First-principles data

According to DFT-r2SCAN, Hf3PtSi4 [#6] (constrained to the Ti3PtSi4 lattice) has a computed band gap Eg of 0.00 eV.

According to rVV10, H3KSr [#221] has a computed band gap Eg of 1.76 eV.

At the PBE0@PBE level, HgZn3S4 [Pm] shows a computed band gap Eg of 2.98 eV.

Measurements on O3PbSn (Fd-3m) find a band gap of 2.8 eV (powder, UV-vis diffuse reflectance). According to DFT-r2SCAN, O3PbSn [#38] has a computed band gap Eg of 1.89 eV.

According to DFT-PBEsol, CuMg2Ti [#123] (under 16 GPa) has a computed band gap Eg of 0.00 eV.

At the DFT-PBEsol level, AuNi5Sn2 [#38] (uniaxial strain ∥ [010]: -4.5%, transverse dimensions constant) shows a computed band gap Eg of 0.00 eV.

At the DFT (LDA) level, La2GaAlO6 [C2/m] (+1% biaxial strain in the (001) plane, other dimensions held) shows a computed band gap Eg of 3.85 eV.

At the HSEsol level, MgO2Sn [#74] (Imma ordering) shows a computed band gap Eg of 2.51 eV.